Simulation summary

compound & symmetry & case & functional & remark & result & measured \\
\hline
Ti3Hf2C2N3 & C2 & O substituting for C (next to 2 Hf and 4 Ti), 1 in 10 & MACE-MPA-0 (machine-learned potential) & - & substitution energy -3.52 eV & - \\
trigonal Ce2O2S & P-3m1 & (11-20) face, 3.9 Å film & PBEsol+SOC & - & work function 2.16 eV & - \\
cubic CuIr3In8 & Pm-3m & - & DFT (PBEsol) & - & formation energy -0.11 eV per atom & - \\
monoclinic Cd3Se2Te & Cc & (0 1 0) face, 3.8 Å film & DFT (r2SCAN) & - & surface energy 0.26 J/m² & - \\
tetragonal TaNb2 & I4/mmm & - & hybrid DFT (HSE06) & - & theoretical band gap 0.00 eV & - \\
hexagonal Y2NiAs2 & P63/mmc & point defect Sc_Y, 1 in 12 & MS1 & doubtful: it includes the strain energy of another functional's geometry & substitution energy 0.45 eV & - \\
B2 VRu & Pm-3m & - & WC & - & density of states within about 0.4 eV of the Fermi level 1.646 states/eV per atom & - \\
hexagonal Zr3CN2 & P-6m2 & point defect V_Zr^{×} (site 3 of 4), 36-atom cell, from the pure elements & PET-OMat-S (machine-learned potential) & - & formation energy 7.47 eV & - \\
rhombohedral Ca3GeN3 & R-3 & - & DFT (r2SCAN) & - & bulk modulus 83 GPa & - \\
cubic Mg2Sc6C & Fm-3m & point defect N_i^{×}, 36-atom cell & hybrid DFT (HSE06) & doubtful: the average over energy may be far from the value at the Fermi level itself, and can even change the other way & density of states within about 0.4 eV of the Fermi level 0.628 states/eV per atom & - \\
perovskite neodymium scandate & - & - & DFT (PBEsol) & - & lattice constant a 5.747 Å; lattice constant b 7.927 Å; lattice constant c 5.533 Å; density 6.250 g/cm³; mean distance to the nearest neighbour 2.125 Å; shortest distance between two atoms 2.081 Å & a = 5.777, b = 8.005, c = 5.577 Å (diffraction, on the paper's own axes), density = 6.122 g/cm³ (perovskite, from unit-cell volume) \\
hexagonal BaPt3Cu2 & P6/mmm & point defect La_Ba, 1 in 6 & DFT (r2SCAN) & - & density of states within about 0.4 eV of the Fermi level 0.438 states/eV per atom & - \\